Compound  Space group  Case  lab value  Functional  Result
olivine-type MgLiAsO4  -  (101) surface  -  r2SCAN+U  valence band maximum below the vacuum level 6.2 eV
cubic intermetallic HfMnCo4  F-43m, cubic  -  -  r²SCAN  ΔEf -0.3 eV atom⁻¹
tetragonal intermetallic LaMg4Ag2  P4_2/mnm, tetragonal  (310) surface  -  r²SCAN  electron work function 3.4 eV
tetragonal InAlP2 (indium aluminum phosphide)  P-4m2, tetragonal  -  In0.5Al0.5P (zincblende random alloy, F-43m): smallest direct gap = 2.6 eV (film, low-temperature optical absorption)  an optimally tuned hybrid with spin-orbit coupling  calculated band-gap energy 2.4 eV
orthorhombic La3Mg4Si4 (lanthanum magnesium silicide)  Immm, orthorhombic  -  -  r²SCAN  color coordinate difference a* − b* 2.9
tetragonal intermetallic Fe2Al3  I4/mmm, tetragonal  -  -  r²SCAN  crystal density 5.15 g cm⁻³; signed distance to the hull of all other phases (positive above) 56 meV per atom; cohesive energy per atom 4.22 eV atom⁻¹; density of states at the Fermi level 0.54 per eV per atom
tetragonal Ga2MgSiAs4  I-42m, tetragonal  -  -  r²SCAN  r2SCAN phonon thermal conductivity in the a direction at 300 K from Boltzmann transport theory 21.41 W/(m·K); lattice contribution to the thermal conductivity along b at 300 K (Boltzmann transport, r2SCAN meta-GGA) 21.41 W/(m·K); c-axis κ_lat at 300 K from first-principles Boltzmann transport (r²SCAN) 20.64 W/(m·K); Λ50 at 300 K (phonon BTE, r2SCAN) 230.0 nm; directionally averaged lattice thermal conductivity κl at 300 K for a monoisotopic composition (Peierls–Boltzmann equation, r2SCAN) 21.41 W/(m·K); relative weight of four-phonon processes in the scattering of heat-conducting phonons at 300 K (r2SCAN Boltzmann transport) 9.3 %
orthorhombic intermetallic Cs3Au4  Immm, orthorhombic  -  -  r²SCAN  ΔEf -0.3 eV atom⁻¹